{"formula": "In2ClI", "sg": "Amm2", "case": "+3.6% biaxial strain in the (001) plane", "xc": "LDA (VWN)", "remark": "doubtful", "harmonic mean of the directional hole effective masses [m_0]": 0.378}
{"formula": "Si3C2", "sg": "Cm, No. 8", "case": "-1.6% [010] uniaxial strain", "xc": "DFT-PBE", "density of states N(E) averaged over approximately EF ± 0.2 eV [states/eV per atom]": 0.149, "elastic strain energy [meV atom⁻¹]": 2.814, "uniaxial stress σ (positive in tension) [GPa]": -4.330}
{"formula": "Zr2Si", "sg": "R-3m, No. 166", "xc": "DFT (LDA)", "density of states N(E) averaged over approximately EF ± 0.2 eV [states/eV per atom]": 0.388, "average Fermi velocity [10⁵ m/s]": 2.816}
{"formula": "SnSi7", "sg": "I-42m", "case": "on the lattice of GeSi7", "xc": "DFT-PBEsol", "calculated smallest direct gap [eV]": 0.405}
{"formula": "ordered Sn0.25Si0.75O2", "sg": "C2/m, No. 12", "case": "Cm-ordered", "xc": "DFT-r2SCAN", "ρ [g/cc]": 5.191, "mean nearest-neighbour distance [Å]": 1.800, "a-axis length [Å]": 8.612, "b [Å]": 5.654, "c-axis length [Å]": 9.583, "β (conventional cell) [deg]": 114.8}
{"formula": "HgZn7S6Te2", "sg": "P3m1, No. 156", "xc": "optB88-vdW", "formation energy from the elements [eV per atom]": -0.7}
{"formula": "LaMn4Ga8", "sg": "I4/mmm, No. 139", "xc": "PET-OMat-S (machine-learned potential)", "volume per atom [Å³ per atom]": 16}
{"formula": "CoSn2", "sg": "I4/mcm, No. 140", "xc": "DFT-PBEsol", "frequency of the lowest Γ-point optical mode (negative values denote imaginary frequencies) [1/cm]": 104.2}
{"formula": "CdNiSi2O6", "sg": "C2/c, No. 15", "xc": "DFT-PBE", "magnetization M [μB per atom]": 0.2}
{"formula": "PrCuO2", "sg": "R-3m", "xc": "DFT-PBE", "volume per atom [Å³ per atom]": 17, "observed": "volume 17.34 Å³/atom (diffraction)"}
{"formula": "Ni2Pt3PdSi3", "sg": "Amm2, No. 38", "xc": "MACE-MPA-0 (machine-learned potential)", "Hill shear modulus [GPa]": 33.96, "isotropic Young's modulus in the Voigt–Reuss–Hill (VRH) scheme [GPa]": 95.11, "ν_VRH": 0.400, "polycrystalline longitudinal sound velocity [km/s]": 4.137, "polycrystalline shear wave velocity [km/s]": 1.687, "θD from elastic constants [K]": 237.0}
{"formula": "ordered WSe0.25Te1.75", "sg": "P3m1, No. 156", "case": "-1% [1-100] uniaxial strain", "xc": "rev-vdW-DF2", "remark": "doubtful", "harmonic mean of the directional hole effective masses [m_0]": 1.455}
{"formula": "SnS2", "sg": "P4_2/mnm, No. 136", "xc": "DFT-PBE", "frequency of the lowest Γ-point optical mode (negative values denote imaginary frequencies) [1/cm]": -78.16}
{"formula": "MnPS3", "sg": "C2/m, No. 12", "xc": "rev-vdW-DF2", "largest local spin magnetic moment μ_spin [Bohr magnetons]": 4.156, "observed": "ordered moment 4.43 μB (monoclinic layered, antiferromagnetic, for Mn, neutron powder diffraction)"}
{"formula": "Mg", "sg": "Im-3m, No. 229", "xc": "MACE-MPA-0 (machine-learned potential)", "Hill shear modulus [GPa]": 11.55, "isotropic Young's modulus in the Voigt–Reuss–Hill (VRH) scheme [GPa]": 31.53, "second-order elastic constant C11 [GPa]": 40.18, "second-order elastic constant C12 [GPa]": 38.41, "second-order elastic constant C44 [GPa]": 34.35, "ν_VRH": 0.365, "observed": "Mg (P63/mmc): shear modulus 17 GPa (298 K, annealed), Poisson's ratio 0.29 (isotropic); Mg (hcp, P63/mmc): Young's modulus 45 GPa (298 K)"}
{"formula": "CrMnNi2As2", "sg": "P-62m, No. 189", "case": "(0001) plane strained biaxially by +1.5%", "xc": "DFT-PBEsol", "density of states N(E) averaged over approximately EF ± 0.4 eV [states/eV per atom]": 0.634, "near-EF spin polarization [%]": -11.78, "largest local spin magnetic moment μ_spin [Bohr magnetons]": 2.993, "elastic strain energy [meV atom⁻¹]": 3.683, "average of the two in-plane principal stresses (tension taken as positive) [GPa]": 3.168}
{"formula": "TaC", "sg": "P-62m, No. 189", "xc": "DFT (LDA)", "volume per atom [Å³ per atom]": 12, "observed": "TaC (Fm-3m): volume 11.04 Å³/atom (diffraction)"}
{"formula": "ordered Hf0.5Ti0.5I4", "sg": "P2, No. 3", "xc": "PET-OMAD-S+D3(BJ) (machine-learned potential)", "volume per atom [Å³ per atom]": 34}
{"formula": "Pt", "sg": "Fm-3m", "xc": "DFT (LDA)", "volume per atom [Å³ per atom]": 15, "observed": "volume 15.08 Å³/atom (diffraction)"}
{"formula": "rocksalt GeS", "sg": "Fm-3m, No. 225", "xc": "rev-vdW-DF2", "a-axis length [Å]": 5.410, "ρ [g/cc]": 4.393, "mean nearest-neighbour distance [Å]": 2.705, "min. NN distance for Ge [Å]": 2.705, "observed": "GeS (amorphous): density 3.31 g/cm³ (freshly precipitated powder)"}
{"formula": "NbSi2C2Sn", "sg": "Imm2, No. 44", "case": "under an applied pressure of 3 GPa", "xc": "DFT-r2SCAN", "volume per atom [Å³ per atom]": 14}
{"formula": "CuAu", "sg": "P4/mmm", "case": "on the lattice of CuIn", "xc": "DFT-PBE", "frequency of the lowest Γ-point optical mode (negative values denote imaginary frequencies) [1/cm]": 80.86}
{"formula": "In2CuSn3", "sg": "P6_3/mmc, No. 194", "xc": "DFT-PBEsol", "remark": "doubtful", "density of states N(E) averaged over approximately EF ± 0.4 eV [states/eV per atom]": 0.492}
{"formula": "ordered Hf0.5Ti0.5Cl3", "sg": "P312, No. 149", "case": "under an applied pressure of 3 GPa", "xc": "PBE+D3(BJ)", "volume per atom [Å³ per atom]": 21}